DFT results

GGA-PBEsol predicts that Y2CoNi3Si4 [P-4m2] has a volume of 14.3 Å^3/atom.
r²SCAN+D3(BJ)-ATM predicts that a neutral S-on-Te antisite defect (STe) in HgZn$_{2}$S$_{2}$Te [P3m1, trigonal] (24 atoms per supercell, pure elements as reference) has a defect formation enthalpy ΔH$_{f}$ of -0.96 eV.
WC predicts that Fe14CoNi [I4/mmm] has a theoretical band gap of 0.00 eV.
r²SCAN gives the neutral N vacancy (VN) (site 2 of 3) in HfTi$_{7}$N$_{4}$ [Imm2, orthorhombic] (36 atoms per supercell, pure elements as reference) a defect formation enthalpy ΔH$_{f}$ of 4.59 eV.
In experiments on BaO (Fm-3m), the ionisation energy is 5 eV (photoemission threshold). SCAN+rVV10 predicts that the (11$\bar{2}$0) facet of NiAs-type BaO [P6$_{3}$/mmc, hexagonal] (11.2 Å slab) has a valence band maximum below the vacuum level of 2.16 eV.
Measurements on Cd0.6Mg0.4Te (alloy, F-43m) find a band gap of 2.35 eV (film, 5 K). GGA-PBEsol gives the (100) facet of Mg$_{2}$Cd$_{3}$Te$_{5}$ [C2, monoclinic] (10.2 Å slab) a theoretical band gap of 1.20 eV.
r²SCAN+rVV10+SOC gives In$_{2}$SnGeTe$_{4}$ [P2/m, monoclinic] a D(E) averaged from about 0.4 eV below to about 0.4 eV above E$_{F}$ of 0.380 states/eV per atom.
r²SCAN predicts that the (100) facet of AgVF$_{6}$ [C2/m, monoclinic] (3.9 Å slab) has a valence band maximum below the vacuum level of 7.58 eV.